crystal	symmetry	system	theory	remark	result	observed
CrCu₂In	Fm-3m	-	PBEsol	-	net magnetic moment μ 0.83 μB/atom	-
BaHOCl	P6₃mc	-	r²SCAN	doubtful	direction-averaged hole mass mh (harmonic mean) 3.870 m_0	-
silicon disulfide (SiS₂)	-	two-dimensional crystal, parallel-stacked bilayer, S on top of S	PBEsol+D3(BJ)	-	E_vac − E_CBM 5.10 eV	-
wurtzite MgO	P63mc	-	HSE06	-	average volume per atom 11.8 Å³/atom	MgO (Fm-3m): volume = 9.33 Å³/atom (298 K, diffraction)
A15 Mo3Pt	Pm-3n	-	r²SCAN	-	calculated band-gap energy 0.00 eV	band gap = 0 eV (A15, a metal, no gap)
TiNbMoRu₄Ag	P4/mmm	1/1 SL	r²SCAN	-	electronic DOS in a window of about ±0.4 eV centered on the Fermi energy 0.497 states/eV per atom	-
ZrScCu4Ag6	Pmn21	2 + 2 superlattice	r²SCAN	-	electronic DOS in a window of about ±0.4 eV centered on the Fermi energy 0.472 states/eV per atom	-
ScCo₃B₂	P6/mmm	-	PBEsol	-	electronic DOS in a window of about ±0.4 eV centered on the Fermi energy 0.610 states/eV per atom	-
LuOBr	-	sheet, two layers, parallel, Br over Br	rVV10	-	calculated minimum direct band gap 3.675 eV	-
Ti2Ru3Sb2	R3m	-	PBEsol+DMFT	-	largest local d moment surviving at long times in the paramagnet 0.025 μ_B; largest instantaneous d-shell magnetic moment 1.563 μ_B	-
U2CuNiP4	P-4m2	1 + 1 superlattice	PET-OMat-S (machine-learned potential)	-	Debye temperature from elastic constants 368.8 K	-
FeCoC	P2₁2₁2	2/2 SL	HSE06	doubtful: the cell isn't fully relaxed	calculated band-gap energy 0.00 eV	-